DFT results

Nb2W2SSe7 (P3m1, trigonal) was studied in LAK, where its N(E) within ~0.4 eV of EF equals 0.383 states/eV per atom.
Within GGA-PBEsol, AgScMg2 (P4/mmm, tetragonal) is found to have an average volume per atom of 20.2 Å^3/atom.
Within HISS, τ-MnAl (P4/mmm) (+0.5% uniaxial strain along [100]) (remark: doubtful) is found to have an average volume per atom of 16.4 Å^3/atom.
Within r2SCAN+rVV10, SnCl2 (tin(II) chloride) (C2/m, monoclinic) ((100) in-plane biaxial strain of -1.2%) is found to have a maximum distance from Cl to its first-shell neighbors of 2.906 Å and an out-of-plane strain ε⊥ for the (100) orientation of 2.139 %.
HfMgN2 (R-3m, rhombohedral) was studied in SCAN0, where its calculated lowest direct band-gap energy E_dir equals 4.559 eV.
Measurements on Pt3Mg (Pm-3m) find a formation enthalpy of -178 kJ/mol (powder, 298 K, solution calorimetry in tin). Within HSE, Pt3Mg (Pm-3m) is found to have a heat of formation of -0.68 eV atom⁻¹.
In the lab, Zn0.75Mg0.25S (alloy, P63mc) shows a band gap of 3.95 eV (film, 300 K, optical transmission). Within MS1, MgZn3S4 (P3m1) is found to have a calculated energy gap of 2.84 eV.
BiNi6V (P4/mmm, tetragonal) ((001) plane strained biaxially by -3%, remaining dimensions unchanged) was studied in DFT-LDA, where its strain energy Es equals 34.29 meV per atom and its average in-plane stress (σxx + σyy)/2 (tensile > 0) equals -16.94 GPa.
CdHgSTe (Pmm2) (+1.6% biaxial strain in the (001) plane) was studied in r²SCAN, where its maximum distance from Cd to its first-shell neighbors equals 2.821 Å and its out-of-plane strain ε⊥ for the (001) orientation equals -2.540 %.
NaSc2BiO6 (R3) was studied in SevenNet-0 (machine-learned potential) (remark: without LO-TO splitting), where its highest Γ-point phonon frequency equals 608 cm⁻¹.
In experiments on ZrB2 (P6/mmm), the shear modulus is 221 GPa, the Young's modulus is 490 GPa (ceramic, >95% dense), the C11 is 568 GPa (hexagonal), the C12 is 57 GPa (hexagonal), the C13 is 120.5 GPa (single crystal, 300 K) and the C33 is 436.1 GPa (single crystal, 300 K). Within PET-OMAD-S (machine-learned potential), AlB2-type zirconium diboride (P6/mmm, hexagonal) is found to have a Hill shear modulus of 201.2 GPa, a Hill Young's modulus EH of 463.1 GPa, an elastic constant C11 of 512.5 GPa, an elastic constant C12 of 48.83 GPa, an elastic constant C13 of 129.3 GPa and an elastic constant C33 of 356.6 GPa.
BeMg3Se2Te2 (R3m, rhombohedral) was studied in PET-OMat-S+D3(BJ) (machine-learned potential) (remark: without LO-TO splitting), where its highest Γ-point phonon frequency equals 472 cm⁻¹.